Computed values

When K2Hg(CN)4 (Fd-3m) is calculated with revPBE, the V/N is 26.8 Å³/atom. As measured, it has a volume of 23.61 Å³/atom (diffraction).
We ran r2SCAN0 on Ruddlesden-Popper strontium orthotitanate and found that its V/N is 13.4 Å³/atom. In experiments on it, the volume is 13.58 Å³/atom (diffraction).
We ran GGA-PBEsol on B2 LaMg (Pm-3m) and found that its V/N is 29.9 Å³/atom. Experiment gives it a volume of 31.05 Å³/atom (diffraction).
When hexagonal As2 In2 Sr1 (#194) is calculated with LAK, the V/N is 30.0 Å³/atom.
We ran vdW-DF-cx on orthorhombic Cs1 O6 Sc1 Se2 (#62) and found that its V/N is 17.0 Å³/atom. Experiment gives Cs1 O6 Sc1 Se2 (Pnma) a volume of 17.12 Å³/atom (298 K, diffraction).
When anti-CdCl2-type diyttrium carbide is calculated with PET-OMATPES (a learned potential that was trained on r2SCAN), at its own relaxed structure and not DFT's, the V/N is 23.2 Å³/atom. Experimentally, it has a volume of 22.71 Å³/atom (diffraction).
We ran PBE0 on hexagonal Au1 Eu1 Sb1 (#194) and found that its V/N is 27.5 Å³/atom. When Au1 Eu1 Sb1 (P63/mmc) is measured, the volume is 26.70 Å³/atom (diffraction).
When C15 TaV2 (Fd-3m) is calculated with RPBE, the V/N is 15.4 Å³/atom. As measured, it has a volume of 15.29 Å³/atom (diffraction).